Simulation summary

- Co$_{2}$Al$_{3}$ (P$\bar{3}$m1), biaxially strained by +1% in the (11$\bar{2}$0) plane: PBEsol+DMFT largest lasting moment of a d shell in the paramagnet 0.175 μB, largest instantaneous moment of a d shell 1.339 μB, mass enhancement of the quasiparticles 1.344
- TlPb$_{2}$F$_{5}$ (I4/mmm): r2SCAN+rVV10 elastic constant C13 14.52 GPa, elastic constant C33 45.68 GPa, elastic constant C44 14.46 GPa, Poisson's ratio (Hill average) 0.288
- NaAg$_{2}$InCl$_{6}$ (R3): PBEsol (remark: without LO-TO splitting) highest zone-center phonon 266 cm-1
- Sc$_{2}$Zn (I4/mmm): vdW-DF3-opt2 density of states within about 0.2 eV of the Fermi level 1.422 states/eV per atom, mean Fermi velocity 1.820 10⁵ m/s
- double perovskite strontium nickel tungstate (I4/m), uniaxial [001] strain of -1%: r2SCAN magnetic moment 0.20 μB/atom
- BaMgAu (P4/nmm): PBEsol volume 28.7 Å³/atom
- Fe$_{3}$Pt$_{2}$Ni (P3m1): SevenNet-l3i5 (machine-learned potential) (remark: without LO-TO splitting) highest zone-center phonon 400 cm-1
- MnCoP (P$\bar{6}$2m), in the unit cell of MnRhP: optB88-vdW calculated band gap 0.00 eV
- LiCuSe (P6$_{3}$/mmc): r2SCAN elastic constant C13 19.66 GPa, elastic constant C33 40.24 GPa, elastic constant C44 8.20 GPa, Poisson's ratio (Hill average) 0.358, longitudinal speed of sound in a polycrystal 3.788 km/s, transverse speed of sound in a polycrystal 1.780 km/s
- GeSi7 (R-3m): WC formation energy 0.01 eV/atom
- CoAlGe (P4/nmm): PBEsol density of states within about 0.4 eV of the Fermi level 0.622 states/eV per atom
- TlVF$_{6}$ (R$\bar{3}$), in the unit cell of TlCrF$_{6}$: PBEsol calculated smallest direct gap 1.724 eV
- Pb2Sn2MgCdS6 (C2), on the lattice of Pb2Sn2MgCdSe6: r2SCAN mean distance to the nearest neighbour 2.758 Å, mean distance from the S site to its 6 nearest neighbours 2.994 Å
- LiMgPdSn-type MnFeCoGa, +1.5% (001) biaxial strain, out-of-plane dimension fixed: PBEsol magnetic moment 0.76 μB/atom [measured: unstrained MnFeCoGa (F-43m): saturation moment per atom = 0.8 μB (5 K, SQUID magnetometry)]
- NbV$_{3}$Ge$_{8}$ (Immm): r2SCAN density 7.651 g/cm³, mean distance to the nearest neighbour 2.658 Å, lattice constant a 4.663 Å, lattice constant b 8.266 Å, lattice constant c 9.312 Å, mean distance from the Nb site to its 10 nearest neighbours 2.734 Å
- ordered In$_{0.75}$Ga$_{0.25}$P$_{0.75}$Sb$_{0.25}$ (Amm2): SOGGA11 shear modulus (Hill average) 20.41 GPa, Young's modulus (Hill average) 55.00 GPa, Poisson's ratio (Hill average) 0.348, Vickers hardness (empirical estimate) 3.081 GPa, longitudinal speed of sound in a polycrystal 4.245 km/s, transverse speed of sound in a polycrystal 2.051 km/s
- TiNi2Ga (P4/mmm), -0.8% biaxial strain in the (001) plane: optB86b-vdW density of states within about 0.2 eV of the Fermi level 0.817 states/eV per atom, mean Fermi velocity 2.819 10⁵ m/s
- ordered Mg$_{0.25}$Cd$_{0.25}$Hg$_{0.5}$Te (Pmm2): PBEsol shear modulus (Hill average) 13.22 GPa, Young's modulus (Hill average) 35.75 GPa, Poisson's ratio (Hill average) 0.352, longitudinal speed of sound in a polycrystal 3.013 km/s, transverse speed of sound in a polycrystal 1.442 km/s
- As$_{2}$Se$_{3}$ (arsenic triselenide) (C2/m), [010] axis strained by +2%, remaining dimensions unchanged: PBEsol+D3(BJ) calculated band gap 0.41 eV [measured: unstrained As2Se3 (amorphous): optical gap = 1.8 eV (bulk glass)]
- MnCu$_{2}$SO$_{6}$ (R3): mBEEF magnetic moment 0.69 μB/atom
- Bi$_{2}$Si$_{3}$O$_{9}$ (P6$_{3}$/m), +1.5% (10$\bar{1}$0) biaxial strain, out-of-plane dimension fixed: r2SCAN electron effective mass 0.82 m_e
- TaSn$_{2}$S$_{3}$Se$_{3}$ (P3m1): LDA density of states within about 0.2 eV of the Fermi level 0.278 states/eV per atom
- In$_{2}$Al$_{5}$As$_{4}$Sb$_{3}$ (R3m): vdW-DF2 (remark: doubtful: it includes the strain energy of another functional's geometry) formation energy -0.34 eV/atom
- NiAg$_{2}$Cu$_{4}$ (R3m), at a pressure of 15 GPa: r2SCAN change in volume -8.052 %